Calculated properties

| Compound | Space group | Case | experimental value | Functional | Result |
|---|---|---|---|---|---|
| GaAl2Se3 | C2/m | - | - | r2SCAN+D4 | net magnetization 0.0 μB per atom |
| sodium hafnium aluminum telluride (NaHf$_{20}$Al$_{5}$Te$_{10}$) | P4/m, #83 | - | - | r2SCAN+rVV10 | atomic volume 24 Å³/atom |
| strontium tantalum oxide (SrTa$_{2}$O$_{6}$) | I4/mmm, #139 | - | - | hybrid DFT (HSE06) | E$_{form}$ -3.1 eV per atom |
| Mg3(PO4)2 | Cmce | - | Mg3(PO4)2 (P21/c): volume = 12.24 Å³/atom (296 K, diffraction) | DFT (r2SCAN) | atomic volume 10 Å³/atom |
| Ni2Sn4Te | P-3m1 | - | - | DFT (r2SCAN) | density ρ 7.30 g/cm³; cohesive energy (E$_{coh}$) 3.62 eV per atom; density of states at the Fermi level 0.447 per eV per atom |
| PdGe$_{7}$V$_{8}$O$_{32}$ | Fmm2, #42 | - | - | r2SCAN+U | calculated VBM–CBM gap 1.4 eV |
| sodium silver manganese chloride (Na$_{4}$Ag$_{2}$MnCl$_{8}$) | I4/mmm, #139 | - | - | hybrid DFT (HSE06) | calculated E$_{g}$ (direct) 3.34 eV |
| lithium niobium oxide (Li$_{7}$NbO$_{6}$) | R3, #146 | - | - | DFT (r2SCAN) | E$_{form}$ -2.3 eV per atom |
| NaTaW2N4 | P63/mmc | - | - | DFT (r2SCAN) | atomic volume 11 Å³/atom |
| barium nickel oxide (Ba$_{4}$NiO$_{6}$) | R$\bar{3}$c, #167 | (11$\bar{2}$0) surface plane, treated as non-magnetic | - | r2SCAN+rVV10 | surface energy per unit area 0.9 J/m^2 |
| yttrium hafnium nitride (Y$_{10}$HfN$_{12}$) | I4/mmm, #139 | - | - | DFT (r2SCAN) | density ρ 6.10 g/cm³; formation energy with respect to competing phases 41 meV/atom; cohesive energy (E$_{coh}$) 6.42 eV per atom; density of states at the Fermi level 0.10 per eV per atom |
| cesium mercury cadmium telluride (Cs$_{2}$HgCd$_{2}$Te$_{4}$) | Ibam, #72 | (011) surface plane | - | r2SCAN+rVV10 | surface energy per unit area 0.3 J/m^2 |
| Re$_{3}$Ni$_{2}$Ir intermetallic | Pmma, #51 | (001) surface plane, treated as non-magnetic | - | DFT (r2SCAN) | surface energy per unit area 2.8 J/m^2 |
| cobalt nickel selenide (CoNi$_{2}$Se) | P4/nmm, #129 | - | - | DFT (r2SCAN) | shear modulus G 31 GPa; elastic modulus (E) 78 GPa |
| nickel zinc gallium arsenide (Ni$_{5}$Zn$_{3}$GaAs) | Amm2, #38 | treated as non-magnetic | - | r2SCAN+rVV10 | E$_{form}$ -0.2 eV per atom |
| SrHgCd2GeS6 | Cc | (001) surface | - | DFT (r2SCAN) | surface energy per unit area 0.4 J/m^2 |